| Crystal | Symmetry | Functional | Average volume per atom [Å3/atom] | experiment |
|---|---|---|---|---|
| w-boron nitride | - | MACE-MPA-0+D3(BJ) (machine-learned potential) | 5.8 | BN (F-43m): volume = 5.91 Å³/atom (diffraction) |
| monoclinic Ga₅AlSbP₅ | Cm | DFT-PBE | 22.2 | - |
| monoclinic zinc metastannate | C2/m | SevenNet-l3i5 (machine-learned potential) | 14.3 | - |
| monoclinic HfZrS₄ | P2/m | PBE+D3(BJ) | 21.7 | - |
| geikielite (MgTiO3) | R-3 | rigid-ion Morse (force field) | 10.6 | volume = 10.25 Å³/atom (diffraction) |
| orthorhombic SZO | Pnma | rigid-ion Morse (force field) | 14.0 | volume = 13.79 Å³/atom (diffraction) |
| Nb2CSb MAX phase | P63/mmc | PET-OMAD-S (machine-learned potential) | 15.6 | - |
| NaBi3 | Pm-3m | DFT-r2SCAN | 30.0 | - |
| tetragonal Si₂SnGe | P-4m2 | DFT-PBEsol | 24.0 | - |
| ScAlIn2O6 | R3 | MACE-MPA-0 (machine-learned potential) | 11.7 | - |
| high-temperature lanthanum borate | - | CHGNet 0.3.0 (machine-learned potential) | 13.1 | volume = 12.86 Å³/atom (diffraction) |
| monoclinic Ge₅STe₄ | Cm | DFT-PBE | 26.6 | - |
| Pb4Te3S | Pm-3m | DFT-r2SCAN | 32.9 | - |
| trigonal B₂NP | P3m1 | PET-OMat-S (machine-learned potential) | 8.8 | - |
| orthorhombic Hf₂Ti₂VN₅ | Imm2 | SevenNet-l3i5 (machine-learned potential) | 10.4 | - |
| luzonite AlGa3As4 | P-43m | DFT-PBE | 23.9 | - |
| Mn2Fe3 | Immm | PET-OMat-S (machine-learned potential) | 11.2 | - |
| monoclinic SnSi₂ | Cm | PBE+D3(BJ) | 24.6 | - |
| monoclinic Ca₆AuMg | C2/m | SevenNet-l3i5 (machine-learned potential) | 34.6 | - |
| rhombohedral NiRu | R-3m | MACE-MPA-0 (machine-learned potential) | 12.6 | - |
| thortveitite (scandium disilicate) | - | DFT (LDA) | 11.2 | volume = 11.47 Å³/atom (diffraction) |
| tetragonal ScBSe₃ | I-4m2 | DFT-PBEsol | 19.9 | - |
| C54 titanium digermanide | - | PET-OMat-S (machine-learned potential) | 16.2 | volume = 15.97 Å³/atom (diffraction) |
| Cs2GeF6 | Fm-3m | SevenNet-0 (machine-learned potential) | 21.6 | volume = 20.18 Å³/atom (diffraction) |